Q: What does r2SCAN+rVV10 give for PoSe₂ [C2/m, monoclinic]?
A: The calculated lowest direct bandgap is 0.796 eV.

Task: estimate the PBEsol result for Co₅Ni [Cmmm, orthorhombic].
Answer: magnetic moment per atom 1.44 μ_B/atom

Q: What does PBEsol give for Ca5Ga2As4 [Cmce]?
A: The electronic DOS in a window of about ±0.4 eV centered on the Fermi energy is 0.170 states/eV per atom.

Q: What does PBEsol give for HfGeSi₂O₈ [I-4m2, tetragonal]?
A: The ρ is 5.962 g cm⁻³, the mean NN distance is 1.699 Å, the unit-cell parameter a is 6.360 Å, the c is 5.993 Å and the average distance from the Ge site to its 8 nearest neighbors is 2.107 Å.

Task: estimate the HSE06+D3(BJ) result for C₄Cl₃CoO₄Ge [R3, rhombohedral] (pressurized to 0.5 GPa).
Answer: calculated lowest direct bandgap 4.664 eV

Q: What does r2SCAN give for Al₈SiCN₄S₂ [Amm2, orthorhombic] (uniaxial [100] strain of -3%)?
A: The electronic DOS in a window of about ±0.4 eV centered on the Fermi energy is 0.106 states/eV per atom, the E_strain is 7.848 meV/atom and the applied uniaxial stress (σ > 0 for tension) is -5.374 GPa.

Task: estimate the r2SCAN result for HfMo₃N₄ [C2/m, monoclinic] (uniaxial [001] strain of -3%).
Answer: maximum distance from Hf to its first-shell neighbors 2.239 Å and mean transverse strain ε_trans 0.682 %

Task: estimate the MACE-MPA-0 (machine-learned potential) result for Heusler TiCo2Sn [Fm-3m] (+3% biaxial strain in the (110) plane, other dimensions held).
Answer: E_strain 26.80 meV/atom and direction-averaged in-plane stress σip (positive for tension) 9.544 GPa

Q: What does BEEF-vdW give for Mn₃Pd₄In [I4/mmm, tetragonal] (remark: not the ground state; doubtful: it relaxed to a cell whose proportions differ from the given one's by over 8%)?
A: The magnetic moment per atom is 1.66 μ_B/atom.

Task: estimate the HSE06 result for Zr₃VCN₃ [P4/mmm, tetragonal] (with the lattice vectors of Zr₃HfCN₃).
Answer: magnetic moment per atom 0.33 μ_B/atom

Q: What does SCAN give for Co₃GaAl₂ [I4/mmm, tetragonal] (I4/mmm-type order, 56% pairs of dissimilar atoms) (remark: doubtful: it includes the strain energy of another functional's geometry)?
A: The energy per atom referenced to the P4/mmm atomic arrangement is -2.119 meV/atom.

Task: estimate the HISS+SOC result for W2Mo8AlNi [P-1].
Answer: electronic DOS in a window of about ±0.4 eV centered on the Fermi energy 0.522 states/eV per atom

Q: What does WC give for InGa₂Al₃P₆ [P3m1, trigonal] (remark: doubtful)?
A: The conduction-band effective mass is 0.19 m₀.

Q: What does HSE06+BSE give for C₆H₁₁NO₅ [P1, triclinic] (uniaxial [010] strain of +1.5%)?
A: The electron–hole binding energy of the lowest direct excitonic state is 3.202 eV and the RI at 589 nm (incl. excitons) is 1.654.

Task: estimate the GW (G0W0 from LDA) result for InBr [Cmcm, orthorhombic].
Answer: calculated VBM–CBM gap 1.29 eV
Experiment gives it a band gap of 2.13 eV (single crystal, 2 K, wavelength-modulated absorption).

Q: What does GLLB-SC give for In5Ga3Se7S [P3m1]?
A: The calculated lowest direct bandgap is 1.241 eV.